Simulation summary

NaB3O5 (P21) by a learned potential, at 300 K with vibrations, on a structure that the potential relaxed and DFT didn't => finite-temperature volume V at 300 K (MLIP, vibrations included) 9.65 Å³/atom [lab value: NaB3O5 (P21/c): volume = 11.12 Å³/atom (diffraction)]
tetragonal lanthanum orthovanadate by a learned potential, at 300 K with vibrations, on a structure that the potential relaxed and DFT didn't => finite-temperature volume V at 300 K (MLIP, vibrations included) 15.14 Å³/atom [lab value: LaVO4 (P21/c): volume = 13.91 Å³/atom (diffraction)]
CdF6Mg2 (P-31m, no. 162) by a learned potential, at 300 K with vibrations, on a structure that the potential relaxed and DFT didn't => finite-temperature volume V at 300 K (MLIP, vibrations included) 12.13 Å³/atom
Cr2O5 (dichromium pentoxide) (Pmmn, no. 59) by a learned potential, at 300 K with vibrations, on a structure that the potential relaxed and DFT didn't => finite-temperature volume V at 300 K (MLIP, vibrations included) 13.27 Å³/atom